Simulation summary

PET-OMat-S (machine-learned potential) gives the cobalt nickel silicide Co4NiSi10 (R-3m) an elastic stiffness c44 of 61.35 GPa.
SevenNet-0+D3(BJ) (machine-learned potential) gives the hafnium zirconium sulfide HfZrS4 (I-4m2) an elastic stiffness c44 of 18.73 GPa.
PBE+D3(BJ) gives the sodium cadmium telluride Na2Cd3Te4 (P-43m) an elastic stiffness c44 of 0.82 GPa.
PET-OMat-S (machine-learned potential) gives Pd4In intermetallic (P-6m2) an elastic stiffness c44 of 38.76 GPa.
LDA gives Li3Cd intermetallic (Fm-3m) (using the Li3Au cell parameters) an elastic stiffness c44 of 30.06 GPa and a νH of 0.366.
SevenNet-0 (machine-learned potential) gives RuCoPtRh (P4mm) an elastic stiffness c44 of 15.27 GPa, a νH of 0.389, a polycrystalline longitudinal sound velocity of 3.842 km/s, an isotropic aggregate VS of 1.635 km/s and a Debye temperature from elastic wave velocities of 226.9 K.
PET-OMAD-S (machine-learned potential) predicts that TiWAl6 intermetallic (P4/mmm) has an elastic stiffness c44 of 91.04 GPa, a νH of 0.285, a polycrystalline longitudinal sound velocity of 6.213 km/s, an isotropic aggregate VS of 3.408 km/s and a Debye temperature from elastic wave velocities of 457.4 K.
PET-OMAD-S (machine-learned potential) predicts that MgAu6Zn (P4/mmm) has an elastic stiffness c44 of 31.00 GPa, a νH of 0.411, a polycrystalline longitudinal sound velocity of 3.291 km/s, an isotropic aggregate VS of 1.279 km/s and a Debye temperature from elastic wave velocities of 169.8 K.
Stillinger-Weber (force field) gives Cd5ZnS2Se4 (P3m1) an elastic stiffness c44 of 29.43 GPa, a νH of 0.258, a polycrystalline longitudinal sound velocity of 4.369 km/s, an isotropic aggregate VS of 2.494 km/s and a Debye temperature from elastic wave velocities of 279.2 K.
MACE-MPA-0 (machine-learned potential) gives RuCoAl2 (I4/mmm) an elastic stiffness c44 of 128.7 GPa, a νH of 0.249, a polycrystalline longitudinal sound velocity of 7.100 km/s, an isotropic aggregate VS of 4.104 km/s and a Debye temperature from elastic wave velocities of 582.1 K.
SevenNet-0 (machine-learned potential) predicts that the cerium copper sulfide Ce2CuS4 (I4/mmm) has an elastic stiffness c44 of 1.91 GPa and a νH of 0.427.
PET-OMAD-S (machine-learned potential) gives NbMoN2 (P-6m2) an elastic stiffness c44 of 156.3 GPa.
PBEsol gives Na3As (P63/mmc) an elastic stiffness c44 of 10.30 GPa, a νH of 0.253, a polycrystalline longitudinal sound velocity of 4.184 km/s, an isotropic aggregate VS of 2.407 km/s and a Debye temperature from elastic wave velocities of 273.0 K.
SevenNet-l3i5 (machine-learned potential) predicts that the yttrium indium gallium oxide YInGa2O6 (R3) has an elastic stiffness c44 of 60.33 GPa, a νH of 0.337, a polycrystalline longitudinal sound velocity of 6.360 km/s, an isotropic aggregate VS of 3.155 km/s and a Debye temperature from elastic wave velocities of 460.7 K.
PBE predicts that face-centered cubic copper has an elastic stiffness c44 of 78.46 GPa, a νH of 0.338, a polycrystalline longitudinal sound velocity of 4.847 km/s, an isotropic aggregate VS of 2.399 km/s and a Debye temperature from elastic wave velocities of 350.4 K. Experimentally, Cu (Fm-3m) has a C44 of 75 GPa (cubic, single crystal, 298 K), a Poisson's ratio of 0.34 (polycrystal, 295 K), a longitudinal speed of sound of 4560 m/s, a transverse speed of sound of 2.25 km/s (torsion wave in bar) and a Debye temperature of 320 K (calorimetric).
PBEsol predicts that face-centered cubic platinum has an elastic stiffness c44 of 84.53 GPa, a νH of 0.388, a polycrystalline longitudinal sound velocity of 4.226 km/s, an isotropic aggregate VS of 1.808 km/s and a Debye temperature from elastic wave velocities of 246.8 K. Experimentally, Pt (Fm-3m) has a C44 of 77 GPa (extrapolated to 0 K), a Poisson's ratio of 0.39 (298 K), a longitudinal speed of sound of 3.96 km/s (298 K), a transverse speed of sound of 1730 m/s, or 1.73 km/s (293 K) and a Debye temperature of 230 K (approximate value).
SevenNet-0 (machine-learned potential) gives the tantalum molybdenum carbide TaMoC2 (P4/mmm) (using the ZrTaC2 cell parameters) an elastic stiffness c44 of 33.62 GPa, a νH of 0.414, a polycrystalline longitudinal sound velocity of 4.884 km/s, an isotropic aggregate VS of 1.868 km/s and a Debye temperature from elastic wave velocities of 275.1 K.
PET-MAD-S 1.6 (machine-learned potential) predicts that barium orthotitanate (I4/mmm) (using the Ba2HfO4 cell parameters) has an elastic stiffness c44 of 47.54 GPa.
SevenNet-0 (machine-learned potential) predicts that ZnTiO3 (R-3c) has an elastic stiffness c44 of 79.56 GPa, a νH of 0.317, a polycrystalline longitudinal sound velocity of 7.866 km/s, an isotropic aggregate VS of 4.075 km/s and a Debye temperature from elastic wave velocities of 618.4 K.
PET-OMAD-S (machine-learned potential) gives HfTa2Si3C6 (P3m1) an elastic stiffness c44 of 39.92 GPa.
SevenNet-0 (machine-learned potential) gives ScGaAl2N4 (P3m1) an elastic stiffness c44 of 64.66 GPa.
PET-OMat-S (machine-learned potential) gives the titanium manganese aluminum arsenide TiMn6Al3As3 (P-6m2) an elastic stiffness c44 of 80.02 GPa, a νH of 0.217, a polycrystalline longitudinal sound velocity of 6.351 km/s, an isotropic aggregate VS of 3.816 km/s and a Debye temperature from elastic wave velocities of 521.6 K.
PET-OMat-S (machine-learned potential) gives the titanium bismuth scandium oxide TiBiSc2O6 (R3) an elastic stiffness c44 of 49.18 GPa, a νH of 0.345, a polycrystalline longitudinal sound velocity of 5.762 km/s, an isotropic aggregate VS of 2.805 km/s and a Debye temperature from elastic wave velocities of 401.8 K.
PET-OMat-S (machine-learned potential) gives Zn3STe2 (P3m1) an elastic stiffness c44 of 20.77 GPa, a νH of 0.287, a polycrystalline longitudinal sound velocity of 3.970 km/s, an isotropic aggregate VS of 2.171 km/s and a Debye temperature from elastic wave velocities of 242.2 K.
MACE-MPA-0 (machine-learned potential) predicts that the barium tin hafnium oxide Ba3SnHf2O9 (P4/mmm) has an elastic stiffness c44 of 87.43 GPa.
SevenNet-l3i5 (machine-learned potential) gives Ga7N2As5 (R3m) an elastic stiffness c44 of 23.53 GPa, a νH of 0.341, a Vickers hardness HV from an empirical formula of 3.559 GPa, a polycrystalline longitudinal sound velocity of 4.302 km/s, an isotropic aggregate VS of 2.114 km/s and a Debye temperature from elastic wave velocities of 260.2 K.
MACE-MPA-0 (machine-learned potential) predicts that Y2PbSnO6 (R-3) has an elastic stiffness c44 of 37.24 GPa, a νH of 0.315, a polycrystalline longitudinal sound velocity of 5.138 km/s, an isotropic aggregate VS of 2.668 km/s and a Debye temperature from elastic wave velocities of 353.1 K.
SevenNet-l3i5 (machine-learned potential) gives Li2NbSbO6 (R-3) an elastic stiffness c44 of 101.9 GPa, a νH of 0.247, a polycrystalline longitudinal sound velocity of 7.256 km/s, an isotropic aggregate VS of 4.207 km/s and a Debye temperature from elastic wave velocities of 625.9 K.
rev-vdW-DF2 gives LiPdAl2 intermetallic (Fm-3m) (pressurized to 5 GPa) an elastic stiffness c44 of 108.9 GPa, a νH of 0.289, a polycrystalline longitudinal sound velocity of 6.455 km/s, an isotropic aggregate VS of 3.519 km/s and a Debye temperature from elastic wave velocities of 490.9 K.
SevenNet-0 (machine-learned potential) gives CuZnO2 (P3m1) an elastic stiffness c44 of 21.86 GPa, a νH of 0.413, a polycrystalline longitudinal sound velocity of 5.264 km/s, an isotropic aggregate VS of 2.024 km/s and a Debye temperature from elastic wave velocities of 297.9 K.
PET-OMat-S (machine-learned potential) predicts that InGa2P2Sb (I-4m2) has an elastic stiffness c44 of 42.90 GPa, a νH of 0.253, a Vickers hardness HV from an empirical formula of 5.032 GPa, a polycrystalline longitudinal sound velocity of 4.618 km/s, an isotropic aggregate VS of 2.656 km/s and a Debye temperature from elastic wave velocities of 297.7 K.
PET-MAD-S 1.6 (machine-learned potential) gives Pb2Si3Ge5 (I-4m2) an elastic stiffness c44 of 38.57 GPa.